Calculated properties

fluorite TiO2 | SevenNet-0 (machine-learned potential) | energy relative to the P21/c phase: 149.2 meV/atom
ZnHgS2 [P-4m2], +0.75% uniaxial strain along [100] | GGA-PBE | lowest optical-branch frequency at the BZ center (negative for an imaginary mode): 29.47 1/cm
RuPtNiSi6 [P3m1, #156] | GGA-PBEsol | near-Fermi-level density of states (DOS, window half-width ≈ 0.2 eV): 0.262 states/eV per atom
SrAl2HfO6 [R32, #155], at a pressure of 3 GPa | r²SCAN | calculated smallest direct gap: 4.425 eV
α-LiAlO2 [R-3m], +2.4% uniaxial strain along [1-100], other dimensions held | rigid-ion Morse (force field) | lowest optical-branch frequency at the BZ center (negative for an imaginary mode): 268.4 1/cm
NiAs2O6 [P-31m] | GGA-PBE | formation energy: -1.06 eV atom⁻¹
Cd2SeTe [P-4m2] | r2SCAN+rVV10 (remark: doubtful: it includes the strain energy of another functional's geometry) | formation energy: -0.60 eV atom⁻¹
HfSiO4 [I41/amd, #141], [110]–[001] shear strain: +4.5% | GGA-PBEsol (remark: without LO-TO splitting) | highest optical phonon frequency at Γ: 1020 1/cm [experiment: unstrained HfSiO4 (I41/amd): highest zone-centre phonon 1022 cm⁻¹ (powder, Raman spectroscopy)]
PtVGeSi [Pm, #6], +1.5% biaxial strain parallel to (001) | rev-vdW-DF2 | near-Fermi-level density of states (DOS, window half-width ≈ 0.2 eV): 0.663 states/eV per atom | E(ε) − E(0): 4.637 meV/atom | mean in-plane normal stress in the tension-positive convention: 2.892 GPa
InGaS2 [P-6m2, #187], +4.5% biaxial strain parallel to (0001) | DFT-LDA (remark: without LO-TO splitting) | highest optical phonon frequency at Γ: 316 1/cm
ZrTiSn2S8 [C2/m, #12] | PET-OMAD-S (machine-learned potential) | lowest optical-branch frequency at the BZ center (negative for an imaginary mode): 33.22 1/cm
Sr2HfNbO6 [P4/mmm, #123] | GGA-PBEsol | formation energy: -3.13 eV atom⁻¹
Zn3S2Se [P3m1], -2.4% biaxial strain in the (11-20) plane | PET-MAD-S 1.6 (machine-learned potential) | atomic volume: 20.0 Å3/atom
WMoSe4 [P-3m1, #164], -1.5% strain applied along the [11-20] axis | PBE+D3(BJ) | E(ε) − E(0): 2.748 meV/atom | uniaxial stress σ (positive in tension): -2.942 GPa
Na2Cd2CTe [Pmm2, #25] | DFT-LDA | near-Fermi-level density of states (DOS, window half-width ≈ 0.2 eV): 0.051 states/eV per atom
Na3SbO4 [P-43n] | HSE06@PBE | calculated band gap E_g: 4.11 eV